LaI$_{2}$ (lanthanum diiodide) in I4/mmm, No. 139 / r²SCAN+D3(BJ) / volume 36.3 Å^3/atom; vs measured: volume 35.81 Å³/atom (diffraction)
AgAlO2 in Pna21, at 8 GPa / r²SCAN+D3(BJ) / volume 11.8 Å^3/atom; vs measured: AgAlO2 (Pna21) at ambient pressure: volume 12.73 Å³/atom (diffraction)